Fe9NiSn2 (Cmmm) by DFT-PBEsol => enthalpy of formation 0.08 eV/atom
zinc blende AlAs, under uniaxial strain of -3% in the [111] direction by DFT-PBE => V/N 23.1 Å^3/atom [observed: unstrained AlAs (F-43m): volume = 22.67 Å³/atom (diffraction)]
ordered ZrSn0.5Si0.5O4 (Pmmm) by rigid-ion Morse (force field) => V/N 11.5 Å^3/atom
YScAlN3 (Imm2), (001) plane strained biaxially by +3.6%, remaining dimensions unchanged by mBJ => calculated Eg 1.59 eV
Rb2Cs2PCl (R-3m) by DFT-PBE => ρ_calc 2.872 g/cm^3, mean nearest-neighbour distance 3.474 Å, lattice parameter along the a axis 5.969 Å, c-axis lattice parameter 28.29 Å, average first-shell bond length around the Cs site 3.355 Å
ordered BeSe0.25Te0.75 (P-4m2) by GW (G₀W₀@PBE) => calculated Eg 2.78 eV
ordered Ta0.5Nb0.5P (Pm) by DFT-r2SCAN => density of states within about 0.4 eV of the Fermi energy 0.443 states/eV per atom
ordered In0.5Ga1.5O3 (Cm), +1.5% (010) biaxial strain by GFN1-xTB (tight binding) => V/N 12.1 Å^3/atom
α-quartz GeO2 by MACE-MPA-0 (machine-learned potential) => V/N 14.4 Å^3/atom [observed: volume = 13.54 Å³/atom (298 K, diffraction)]
2H-SiC (P63mc), starting prototype: wurtzite by DFT-PBEsol => lattice parameter along the a axis 3.081 Å, c-axis lattice parameter 5.057 Å, ρ_calc 3.202 g/cm^3, mean nearest-neighbour distance 1.887 Å, minimum Si–neighbor distance d_min 1.887 Å [observed: a = 3.079, c = 5.053 Å (2H wurtzite, single crystal, X-ray diffraction), density = 3.2 g/cm³ (2H wurtzite, single crystal, X-ray density, X-ray diffraction)]
Zr2Rh (I4/mcm) by PET-OMAD-S (machine-learned potential) => enthalpy of formation -0.57 eV/atom
Cd2InAsO2 (I4/mmm) by DFT-PBEsol => density of states within about 0.2 eV of the Fermi energy 0.121 states/eV per atom